When tetragonal Co$_3$Ni$_4$Al$_7$ in #99 is calculated with DFT-LDA (remark: doubtful: it includes the strain energy of another functional's geometry), the energy of formation is -0.7 eV/atom. We ran MACE-MPA-0 (machine-learned potential) on tetragonal Co$_4$CuAl$_5$ in #123 and found that its shear modulus (Hill average) is 93.63 GPa, its Young's modulus (Hill average) is 238.5 GPa, its elastic constant C11 is 271.1 GPa, its elastic constant C12 is 125.2 GPa, its elastic constant C13 is 137.3 GPa and its elastic constant C33 is 239.0 GPa. When a V$_{\mathrm{Y}}^{0}$ center in tetragonal YRu$_2$Zn$_2$C in #123 (24-atom supercell) is calculated with HSE12s, the density of states within about 0.4 eV of the Fermi level is 0.346 states/eV per atom. When W substituting for Sb in Ca2BiSbO6 in R-3 (1 in 4) is calculated with r²SCAN, the net spin moment of the cell is 1 μB and the largest spin moment on one atom is 0.447 μB. When a Ba$_{\mathrm{Ca}}$ center in tetragonal CaB$_2$H$_8$ in #84 (1 in every 4 substituted) is calculated with r²SCAN, the lattice constant a is 6.789 Å, the lattice constant c is 4.535 Å, the mean distance from the doped site to its 20 nearest neighbours is 2.849 Å and the change in volume per atom is 7.922 %. We ran r²SCAN on a Mn$_{\mathrm{Fe}}$ center in D019 Fe$_3$Ga (1 in every 18 substituted) and found that its largest spin moment on one atom is 3.315 μB. When a Se$_{\mathrm{S}}$ center (site 3 of 3) in orthorhombic AgHg$_2$BS$_4$ in #31 (1 in every 16 substituted) is calculated with HSE, the substitution energy is 0.1 eV. We ran r²SCAN on the (100) surface of Fe2PtNi in I-4m2 (7.3 Å film) and found that its net moment is 1.8 μB/atom. When TaNbW2Co12 in Fmm2 is calculated with MACE-MPA-0 (machine-learned potential), the energy of formation is -0.1 eV/atom. We ran GGA-PBEsol on a V$_{\mathrm{Ga}}^{0}$ center (next to 2 Ga) in orthorhombic La$_3$Ga$_3$Ge in #44 (35-atom supercell, referenced to the pure elements) and found that its defect formation energy is 2.2 eV. We ran HSE on orthorhombic Au$_4$Al(010) surface in #65 (d$_{slab}$ = 9.7 Å) and found that its calculated band gap is 0.0 eV. When bulk Au4Al (P213) is measured, the band gap is 0 eV (a metal, no gap). When a N$_{\mathrm{S}}$ center (site 5 of 5) in monoclinic Zr$_4$S$_5$SeTe$_2$ in #6 (1 in every 15 substituted) is calculated with r²SCAN-L, the density of states within about 0.4 eV of the Fermi level is 0.149 states/eV per atom. When tetragonal YCoSb$_2$(100) surface in #129 (d$_{slab}$ = 8.5 Å) is calculated with GGA-PBEsol, the density of states within about 0.2 eV of the Fermi level is 0.670 states/eV per atom, the spin polarisation near the Fermi level is -3.11 % and the largest spin moment on one atom is 0.653 μB. When MgOsO4 in Cmmm is calculated with HSE (remark: doubtful: it includes the strain energy of another functional's geometry), the energy of formation is -1.5 eV/atom. We ran GGA-PBEsol on the (100) surface of ScZrTiAl in P4/nmm (8.3 Å film) and found that its density of states within about 0.2 eV of the Fermi level is 1.315 states/eV per atom. When trigonal Bi$_4$Sb$_2$Se$_3$Te$_6$ in #156 is calculated with HSE06+D3(BJ), the calculated widest gap near the Fermi level is 0.665 eV and the calculated gap between filled and empty levels is 0.665 eV. When hexagonal AmCl$_3$(0001) surface in #176 (d$_{slab}$ = 4.1 Å) is calculated with r²SCAN, the electron affinity is 6.2 eV. We ran HISS on orthorhombic Zr$_3$Pt$_4$Si$_4$ in #71 and found that its density of states within about 0.4 eV of the Fermi level is 0.193 states/eV per atom. When a Si$_{\mathrm{P}}$ center in monoclinic ordered InP$_{0.4}$As$_{0.6}$ in #5 (1 in every 6 substituted) is calculated with GGA-PBEsol, the substitution energy is 1.6 eV. We ran r²SCAN on rhombohedral CdCN$_2$(10$\bar{1}$0) surface in #166 (d$_{slab}$ = 6.1 Å) and found that its ionization energy is 5.4 eV. When monoclinic Ta$_3$MoAs$_4$P$_4$ in #8 is calculated with HSEsol, the density of states within about 0.4 eV of the Fermi level is 0.216 states/eV per atom. When a sheet of WMoS2Se2 in C2/m (2 layers) is calculated with HSEsol, the calculated band gap is 2.0 eV. Experimentally, WMoS2Se2 (alloy, P63/mmc) has an optical gap of 1.74 eV (nanostructure, UV-Vis absorbance). We ran r²SCAN on Hf substituting for Ti (3-fold site) in Ti4W4C5 in R3m (1 in 8) and found that its substitution energy is 0.3 eV. We ran PBEsol+D3 on an Au$_{\mathrm{Zn}}$ center (site 2 of 6) in rhombohedral MgZn$_6$Se$_5$Te$_2$ in #160 (1 in every 18 substituted) (remark: doubtful: it includes the strain energy of another functional's geometry) and found that its substitution energy is 1.4 eV. We ran GGA-PBEsol on ilmenite NiTiO$_3$(11$\bar{2}$0) surface in #148 (d$_{slab}$ = 10.0 Å) (remark: not the ground state) and found that its net moment is 0.4 μB/atom. When tetragonal CaPb(110) surface in #123 (d$_{slab}$ = 20.1 Å) is calculated with r²SCAN+SOC, the density of states within about 0.2 eV of the Fermi level is 0.421 states/eV per atom. We ran GFN1-xTB (tight binding) on a Cu$_{\mathrm{i}}^{0}$ center in orthorhombic SnSi$_7$C$_2$Ge$_6$ in #44 (32-atom supercell) and found that its density of states within about 0.4 eV of the Fermi level is 0.249 states/eV per atom. We ran BEEF-vdW on an Au$_{\mathrm{Si}}$ center in ThSi2-type YSi$_2$ (1 in every 20 substituted) and found that its density of states within about 0.4 eV of the Fermi level is 0.405 states/eV per atom. We ran MS1 on a V$_{\mathrm{Cr}}^{0}$ center in trigonal Cr$_3$N in #149 (24-atom supercell) and found that its density of states within about 0.4 eV of the Fermi level is 0.900 states/eV per atom. We ran PET-OMAD-S (machine-learned potential) on monoclinic Ta$_2$Mo$_2$C$_3$ in #12 and found that its energy of formation is -0.5 eV/atom. When Ga13Si2Al5B5As25 in P1 (close pair) is calculated with vdW-DF-cx (remark: doubtful: it includes the strain energy of another functional's geometry), the interaction energy of the pair (negative for attraction) is 0.268 eV. We ran HSE on Ga7As2Sb5 in I-4m2 and found that its calculated widest gap near the Fermi level is 0.739 eV and its calculated gap between filled and empty levels is 0.739 eV.